Computed values

compound  space group  system  lab value  functional  remark  result
Ca$_{2}$ZnN$_{2}$  No. 139  under uniaxial strain of -2.4% in the [110] direction  -  PBE  doubtful  average high-frequency dielectric constant 6.335; mean long-wavelength refractive index 2.517
HfSi$_{3}$O$_{8}$  No. 5  -  -  r2SCAN+rVV10  doubtful  directional harmonic mean hole mass ⟨1/m$_{h}$*⟩⁻¹ 2.250 mₑ
open-framework silicon (Si24)  -  at 6 GPa  Si (Cmcm) at ambient pressure: smallest direct gap 1.39 eV (powder, optical absorption edge)  HSE06@PBE  -  computed lowest direct band-gap energy E$_{dir}$ 1.010 eV
indium  No. 221  -  In (I4/mmm): volume 25.49 Å³/atom (diffraction)  rev-vdW-DF2  -  volume per atom 28.9 Å^3/atom
CuAu-I Ga$_{0.5}$Al$_{0.5}$As  -  under uniaxial strain of -1% in the [001] direction  -  LDA  -  cell parameter a 3.996 Å; lattice parameter c 5.568 Å; volumetric mass density 4.605 g/cm^3; mean nearest-neighbour (NN) spacing 2.434 Å; distance from aluminum to the closest atom in its first coordination shell 2.436 Å; longest Al–neighbour distance in the first coordination sphere 2.436 Å
ordered Ba$_{0.5}$Ca$_{0.5}$TiO$_{3}$  No. 225  -  -  SevenNet-0 (machine-learned potential)  -  volume per atom 12.5 Å^3/atom
ordered Sn$_{0.5}$Ge$_{0.25}$Si$_{0.25}$O$_{2}$  No. 35  (001) plane strained biaxially by +2%  -  AM05  -  directional harmonic mean hole mass ⟨1/m$_{h}$*⟩⁻¹ 1.602 mₑ; total energy per atom referenced to zero strain 7.518 meV/atom; mean in-plane stress (negative in compression) 5.416 GPa
YTiZr$_{2}$  No. 156  -  -  PET-OMAD-S (machine-learned potential)  -  volume per atom 22.7 Å^3/atom
erniggliite (Tl$_{2}$As$_{2}$SnS$_{6}$)  -  -  volume 25.17 Å³/atom (diffraction)  PBE  -  volume per atom 27.3 Å^3/atom
V$_{6}$PN$_{2}$  No. 162  P-31m chemical order, 33% hetero-pairs  -  PET-OMat-S (machine-learned potential)  -  E$_{form}$ -0.71 eV per atom
ordered Ta$_{0.5}$Nb$_{0.5}$P  No. 44  -  -  PET-OMat-S (machine-learned potential)  without LO-TO splitting  top zone-centre optical mode 387 cm⁻¹
In$_{2}$CuP  No. 63  -  -  PBEsol  -  volume per atom 20.2 Å^3/atom
WVMo2Te8  P3m1  -  -  rev-vdW-DF2  -  magnetic moment per atom 0.07 μB/atom
TiSi3O8  C2  -  -  PBEsol  doubtful  directional harmonic mean hole mass ⟨1/m$_{h}$*⟩⁻¹ 2.773 mₑ
Zr3Si3N8  P-6  -  -  PBE  -  E$_{form}$ -1.05 eV per atom
ordered Hf$_{0.25}$Ti$_{0.75}$Si  No. 47  -  -  WC  -  mean density of states in a window of roughly ±0.2 eV centred on E$_{F}$ 0.548 states/eV per atom
ordered Cr$_{2}$Ga$_{0.5}$In$_{0.5}$C  No. 187  -  -  PBEsol  -  mean density of states in a window of roughly ±0.2 eV centred on E$_{F}$ 0.933 states/eV per atom
TaMoSe$_{4}$  No. 164  -  -  PBE+D3(BJ)  -  volume per atom 20.6 Å^3/atom
Cd$_{6}$S$_{5}$Se  No. 164  -  -  PBE  -  computed E$_{g}$ 0.00 eV
CoTiAl2  R3m  -  -  PBEsol  -  resistivity–mean free path product in the basal plane 11.31 10⁻¹⁶ Ω m²; product of resistivity and electron mean free path along the c direction 11.29 10⁻¹⁶ Ω m²
InGa$_{2}$PBi$_{2}$  No. 119  under uniaxial strain of -1% in the [100] direction  -  LDA  -  mean density of states in a window of roughly ±0.2 eV centred on E$_{F}$ 0.149 states/eV per atom
4H-silicon carbide  -  initial space group P63mc  SiC (R3m): volume 10.35 Å³/atom (diffraction)  PET-MAD-S 1.6+D3(BJ) (machine-learned potential)  -  volume per atom 10.2 Å^3/atom
hexagonal molybdenum phosphide  -  at 10 GPa  -  PBE  -  relative volume variation -4.148 %
SiCO$_{4}$  No. 5  -  -  PBE  doubtful  directional harmonic mean hole mass ⟨1/m$_{h}$*⟩⁻¹ 5.778 mₑ
ordered Mg$_{0.4}$Zn$_{0.6}$O  No. 44  -  -  PBE+D3(BJ)  doubtful: it includes the strain energy of another functional's geometry  E$_{form}$ -1.96 eV per atom
HfSn$_{2}$SiO$_{8}$  No. 65  -  -  PBEsol  -  directional harmonic mean hole mass ⟨1/m$_{h}$*⟩⁻¹ 1.763 mₑ; modulus of rigidity (Hill average) 110.6 GPa; VRH-averaged elastic modulus E 284.1 GPa; Poisson's ratio (Voigt–Reuss–Hill average) 0.284; longitudinal acoustic velocity (polycrystalline average) 7.162 km s⁻¹
TaNb$_{2}$AsO$_{10}$  No. 81  -  -  PBE  doubtful: it includes the strain energy of another functional's geometry  E$_{form}$ -2.21 eV per atom
perovskite Ti$_{3}$AlN  -  at 6 GPa  -  LDA  -  volume per atom 12.9 Å^3/atom
tin telluride  No. 62  -  SnTe (Fm-3m): density 6.48 g/cm³  rVV10  -  volumetric mass density 5.998 g/cm^3; mean nearest-neighbour (NN) spacing 3.012 Å; cell parameter a 12.57 Å; b-axis length 4.558 Å; lattice parameter c 4.759 Å; ⟨d⟩ from the Te site to its 3 NNs 3.046 Å
Au4InBi  R3  -3% uniaxial strain along [0001]  -  PBEsol  -  average Poisson strain 1.375 %
CaC2-type barium peroxide  -  (100) plane strained biaxially by -0.8%  -  MACE-MPA-0 (machine-learned potential)  -  total energy per atom referenced to zero strain 1.071 meV/atom; mean in-plane stress (negative in compression) -1.246 GPa
RbLaIrO$_{4}$  No. 107  -  -  PBE  -  cell parameter a 3.983 Å; lattice parameter c 12.82 Å; volumetric mass density 7.846 g/cm^3; mean nearest-neighbour (NN) spacing 2.153 Å